PBE+D3(BJ) run on Ba2CaB2O6 [#12], (1 0 0) surface plane, 12.6 Å slab (remark: doubtful: it includes the strain energy of another functional's geometry) finished: surface energy γ = 1.2 J/m2
r²SCAN+D3(BJ)-ATM run on vacancy-ordered double perovskite cesium hexabromoplatinate, (1 1 0) surface plane, 15.0 Å slab finished: ionisation energy = 6.6 eV
revPBE+D3 run on AlGaCO [#6] (remark: doubtful: it includes the strain energy of another functional's geometry) finished: formation enthalpy = -0.7 eV per atom
GGA-PBEsol run on ScZrRu3Ni3 [P-4m2], Fe substituting for Ru (next to 4 Ni, 4 Ru and 4 Zr), 8.33% Fe finished: unit-cell parameter a = 3.831 angstrom, cell parameter along the c axis = 7.403 angstrom, ⟨dNN⟩ (dopant site, 12-fold coordination) = 2.677 angstrom, relative change in volume per atom = -0.534 %
rev-vdW-DF2 run on TiPtSe2Te2 [#164], bromine substitutional on tellurium (Br_Te), doped with 25% bromine finished: density of states N(E) averaged over approximately EF ± 0.4 eV = 0.689 states/eV per atom, net magnetic moment of the simulation cell (spin only) = 0.001 Bohr magnetons, largest on-site spin moment = 0.000 Bohr magnetons
PBE0 run on gamma-aluminum hydride, germanium substitutional on aluminum (Ge_Al) (site 2 of 2), doped with 8.33% germanium finished: calculated largest energy gap near the Fermi level = 2.633 eV, calculated gap between the highest occupied and lowest unoccupied levels = 0.000 eV [experimental value: undoped AlH3 (R-3c): optical gap = 3.72 eV (powder, UV-vis diffuse reflectance absorption edge)]
LAK run on 4H-silicon carbide, neutral carbon-on-silicon antisite (C_Si) (site 1 of 2), 32-atom supercell, C-rich conditions (remark: doubtful: it includes the strain energy of another functional's geometry) finished: formation energy E_f = 3.6 eV
PBE+D3(BJ) run on Hf4SeS7 [P3m1] finished: formation enthalpy = -1.6 eV per atom